DFT results

formula	symmetry	system	theory	remark	result	expt.
bcc Fe	Im-3m	-	DFT (PBEsol)	-	elastic stiffness constant C12 169.5 GPa; elastic stiffness constant C44 122.4 GPa; maximum local spin moment 2.102 Bohr magnetons	C12 141 GPa (α, single crystal), C44 117 GPa (single crystal, 298 K), ordered moment 2.2 μB (for Fe, neutron scattering)
cubic Mg4Se3S	P-43m, #215	-	PET-OMat-S (machine-learned potential)	-	lowest optical-branch frequency at the BZ center (negative for an imaginary mode) 78.27 cm^-1	-
cubic Ru2TaTi	Fm-3m, #225	at 3 GPa	SevenNet-0 (machine-learned potential)	without LO-TO splitting	ω_max(Γ) 174 cm^-1	-
rhombohedral NbAlCSi	R3m, #160	-	revTPSS	-	calculated VBM–CBM gap 0.00 eV	-
wurtzite GaAs	-	+3.6% strain applied along the [0001] axis	Tersoff (force field)	-	ΔE vs. the undeformed cell 8.970 meV/atom; uniaxial stress (tension positive) 3.565 GPa	-
orthorhombic Ni2Pt	Cmcm, #63	-	DFT (r2SCAN)	-	density of states within about 0.4 eV of the Fermi energy 1.072 states/eV per atom; spin polarization around the Fermi energy -68.37 %; maximum local spin moment 0.823 Bohr magnetons	-
tetragonal KRbCl2	P4/mmm, #123	-1.6% strain applied along the [001] axis	PBE+SOC	-	calculated VBM–CBM gap 4.87 eV	-
trigonal Co7Ge2Si2	P3m1, #156	-	DFT (LDA)	-	density of states within about 0.4 eV of the Fermi energy 1.073 states/eV per atom; spin polarization around the Fermi energy -11.74 %; maximum local spin moment 0.487 Bohr magnetons	-
tetragonal AlRuLa2O6	P4/mmm, #123	at 5 GPa	DFT (PBEsol)	doubtful	net magnetization 0.01 Bohr magnetons per atom	-
α-cristobalite SiO2	P41212	at 3 GPa	DFT (PBEsol)	without LO-TO splitting	ω_max(Γ) 1145 cm^-1	SiO2 (P41212) at ambient pressure: highest zone-centre phonon 1196 cm⁻¹ (powder, infrared spectroscopy)
wurtzite AlN	-	+0.75% strain applied along the [11-20] axis	GW (G₀W₀@PBE)	-	calculated minimum direct band gap 5.728 eV	unstrained AlN (wurtzite, P63mc): band gap 6.2 eV (298 K)
rhombohedral FeTi3Si4	R3, #146	with the lattice vectors of Mn3FeSi4	DFT (PBE)	-	density of states within about 0.2 eV of the Fermi energy 0.622 states/eV per atom	-